First-principles data

[LDA] antiperovskite Ti3InC: volume = 14.4 Å³ per atom
[GGA-PBEsol] rutile GeO2 (P4_2/mnm): volume = 9.4 Å³ per atom [experiment: volume 9.23 Å³/atom (diffraction)]
[vdW-DF-cx] tetragonal Ti2HfCN2 (I4/mmm): volume = 10.5 Å³ per atom
[GGA-PBEsol] delafossite CuRhO2 (R-3m), (0001) in-plane biaxial strain of +0.8%: volume = 11.8 Å³ per atom [experiment: unstrained CuRhO2 (R-3m): volume 11.71 Å³/atom (diffraction)]
[GGA-PBEsol] AlB2-type MoB2: volume = 8.6 Å³ per atom [experiment: volume 8.14 Å³/atom (diffraction)]
[r²SCAN] L12 InPt3 (Pm-3m): volume = 16.2 Å³ per atom [experiment: volume 15.86 Å³/atom (diffraction)]
[GGA-PBE] D022 VAl3: volume = 14.7 Å³ per atom
[r2SCAN+rVV10+SOC] Ag2InGe (P4/mmm): volume = 18.8 Å³ per atom
[PET-OMAD-S (machine-learned potential)] AlB2-type VB2, -0.75% strain applied along the [11-20] axis: volume = 7.6 Å³ per atom [experiment: unstrained VB2 (P6/mmm): volume 7.93 Å³/atom (295 K, diffraction)]
[PET-OMat-S (machine-learned potential)] delafossite CuAlO2 (R-3m), -3% biaxial strain in the (0001) plane: volume = 9.7 Å³ per atom [experiment: unstrained CuAlO2 (R-3m): volume 10.04 Å³/atom (diffraction)]
[GFN1-xTB (tight binding)] Pd, (001) in-plane biaxial strain of +2.25%: volume = 15.9 Å³ per atom [experiment: unstrained Pd (Fm-3m): volume 14.75 Å³/atom (diffraction)]
[GGA-PBEsol] trigonal SrAs2O6 (P-31m): volume = 12.6 Å³ per atom